| compound | symmetry | case | functional | remark | result | observed |
|---|---|---|---|---|---|---|
| Ruddlesden-Popper Sr2ZrO4 | I4/mmm | +2.4% biaxial strain in the (001) plane, other dimensions held | revTPSS | - | direction-averaged hole mass mh (harmonic mean) 1.513 m₀; strain energy 14.75 meV per atom; mean in-plane stress (negative in compression) 6.192 GPa | - |
| LaTi₂TaO₈ | I4̄m2, #119 | - | PBEsol | - | D_calc 5.783 g cm⁻³; average nearest-neighbor distance 1.881 Å; unit cell dimension a 7.025 Å; lattice constant c 6.326 Å; average distance from the Ti site to its 4 nearest neighbors 1.815 Å | - |
| Cu₂Mn₃NbO₈ | P6₃mc, #186 | - | PBE+U | - | unit cell dimension a 6.094 Å; lattice constant c 10.01 Å | - |
| Pb3SSe2 | P-3m1 | - | PBE | - | cell volume per atom 28.9 A^3/atom | - |
| Ba₂SnTiO₆ | P4/mmm, #123 | biaxial ε∥ = -3%, (110) plane | SevenNet-0 (machine-learned potential) | - | strain energy 24.91 meV per atom; mean in-plane stress (negative in compression) -10.14 GPa | - |
| NaCl-type aluminum phosphide | - | - | PBE | - | cell volume per atom 16.4 A^3/atom | - |
| hcp La | P63/mmc | +1.6% biaxial strain in the (0001) plane | revPBE+D3(BJ) | - | theoretical band gap 0.00 eV | unstrained La (fcc, Fm-3m): band gap 0 eV (a metal, no gap) |
| BaPbRu₂O₆ | Imm2, #44 | - | WC | doubtful: it includes the strain energy of another functional's geometry | ΔHf -1.41 eV/atom | - |
| CuZr | Cm | - | PBEsol | - | DOS near EF (about ±0.2 eV) 1.040 states/eV per atom | - |
| strontium titanate (SrTiO₃) | Imma, #74 | - | LDA | - | effective mass of electrons 0.53 m₀ | SrTiO3 (phase not stated): electron mass 5.1 m_e (7.5e+19 carriers per cm³, 4.2 K, density-of-states, all ellipsoids, n-type hydrogen-reduced, magnetic susceptibility) |
| KHg₄As₃ | P4/mmm, #123 | - | PET-OMat-S (machine-learned potential) | doubtful: it relaxed to a cell whose proportions differ from the given one's by over 8%; without LO-TO splitting | top zone-centre optical mode 173 cm^-1 | - |
| SnWS₂Se₂ | P3m1, #156 | - | optB88-vdW | - | cell volume per atom 22.7 A^3/atom | - |
| h-boron nitride | P6₃/mmc, #194 | uniaxial strain ∥ [112̄0]: -2.4% | GFN1-xTB (tight binding) | - | theoretical band gap 3.43 eV | unstrained BN (hexagonal, P63/mmc): band gap 5.9 eV |
| La₂Sc₂Si₃ | P6̄m2, #187 | same cell size and shape as La₂Y₂Si₃ | LDA | - | DOS near EF (about ±0.2 eV) 1.064 states/eV per atom | - |
| TaNbCN | P4/mmm, #123 | +4.5% [001] uniaxial strain, lateral dimensions fixed | SCAN | - | theoretical band gap 0.00 eV | - |
| Y₂In₃AlN₆ | Cm, #8 | - | HSE03 | - | theoretical smallest direct gap 1.385 eV | - |
| SnSi₄Ge₅ | Cm, #8 | uniaxial strain ∥ [001]: +1.6% | HSE06 | doubtful: the k-points may have missed a band edge, or a crossing of bands | theoretical band gap 0.91 eV | - |
| Ni2PtPd | C2/m | - | EAM (force field) | - | cell volume per atom 12.8 A^3/atom | - |
| Cs₂CoSe₂O₆ | C2/m, #12 | - | PBE+U | - | unit cell dimension a 9.913 Å; cell length b 5.671 Å; lattice constant c 7.904 Å; conventional unit cell angle β 114.4 ° | - |
| Fe2PtPdNi4 | Pmmm | -2% biaxial strain in the (001) plane | EAM (force field) | - | cell volume per atom 11.8 A^3/atom | - |
| WMoGe₂Si₂ | C2/m, #12 | biaxial ε∥ = +0.75%, (010) plane | PBE | - | DOS near EF (about ±0.2 eV) 0.156 states/eV per atom | - |
| FeCoNi2 | Fm-3m | - | PBEsol | without LO-TO splitting | top zone-centre optical mode 224 cm^-1 | - |
| In2Ga2P3As | R3m | - | HSE06 | - | theoretical smallest direct gap 0.962 eV | - |
| In₈P₇As | Fmm2, #42 | - | PBEsol | - | cell volume per atom 25.7 A^3/atom | - |
| SiGe | R3̄m, #166 | biaxial ε∥ = -0.5%, (112̄0) plane | GFN1-xTB (tight binding) | doubtful: the gap is so narrow that the bands may be crossed or inverted | theoretical band gap 0.11 eV | Si0.5Ge0.5 (alloy, amorphous): optical gap 1.45 eV (film, hydrogenated a-Si,Ge:H, about 50 at.% Ge, glow discharge, Tauc plot) |
| β-silicon nitride | - | applied [0001]–[112̄0] shear of +6.75% | GFN1-xTB (tight binding) | - | theoretical smallest direct gap 5.162 eV | unstrained Si3N4 (cubic spinel, Fd-3m): band gap 4.8 eV (powder, soft X-ray absorption and emission spectroscopy) |
| W₂PtNi | Pmmm, #47 | biaxial ε∥ = +1.5%, (001) plane | PET-OMat-S (machine-learned potential) | - | cell volume per atom 14.9 A^3/atom | - |
| MnCo2NiAl4 | Cmmm | Cmmm order with 71% unlike pairs | WC | doubtful: it includes the strain energy of another functional's geometry | relative energy E_rel (reference: Pmmm ordering) 10.21 meV per atom | - |
| CuGaCr₂Se₆ | R3, #146 | uniaxial strain ∥ [0001]: +1% | LDA | - | DOS near EF (about ±0.2 eV) 0.346 states/eV per atom; spin polarization around the Fermi energy 49.85 %; largest single-site spin moment (m_max) 2.304 μB | - |
| ferric chloride (FeCl₃) | Pm3̄m, #221 | at p = 2 GPa | SCAN | - | largest single-site spin moment (m_max) 3.771 μB | FeCl3 (rhombohedral) at ambient pressure: ordered moment 4.3 μB (for Fe, neutron diffraction) |
| CrTiMoN3 | P3m1 | - | PET-OMat-S (machine-learned potential) | - | cell volume per atom 9.5 A^3/atom | - |
| Al₃As₂Sb | I4̄m2, #119 | - | PBE | - | frequency of the lowest Γ-point optical mode (negative values denote imaginary frequencies) 72.75 cm^-1 | - |